DFT results

r²SCAN run on Gd2Co7-type La2Ni7 finished: atomic volume = 14.7 Å^3/atom; vs experimental value: La2Ni7 (P63/mmc): volume = 15.12 Å³/atom (diffraction)
r²SCAN run on CeIrGa (space group P4/nmm) finished: atomic volume = 21.5 Å^3/atom
r²SCAN run on CsNi3Sn5 (space group P4mm) finished: atomic volume = 26.4 Å^3/atom
r²SCAN run on BaPd2GeAs (space group I4/mmm) finished: atomic volume = 21.1 Å^3/atom
PBE run on NaBeAs (space group P4/nmm) finished: atomic volume = 17.5 Å^3/atom; vs experimental value: NaBeAs (P63/mmc): volume = 18.85 Å³/atom (diffraction)
r²SCAN run on NbIrSi (space group Pnma) finished: atomic volume = 14.8 Å^3/atom; vs experimental value: volume = 14.76 Å³/atom (diffraction)
PBEsol run on TaNbN (space group Pmn21) finished: atomic volume = 13.1 Å^3/atom
PBE run on Li6BaNiO6 (space group R-3m) finished: atomic volume = 9.7 Å^3/atom
r²SCAN run on Pt8In2B (space group P4/mmm) finished: atomic volume = 15.3 Å^3/atom
r²SCAN+rVV10 run on Sr11Os4O24 (space group I41/a) finished: atomic volume = 13.8 Å^3/atom; vs experimental value: Sr11Os4O24 (C2/c): volume = 14.42 Å³/atom (diffraction)
r²SCAN+rVV10 run on PbYCl5 (space group Cc) finished: atomic volume = 24.9 Å^3/atom
r²SCAN run on WGeP (space group C2/m) finished: atomic volume = 15.7 Å^3/atom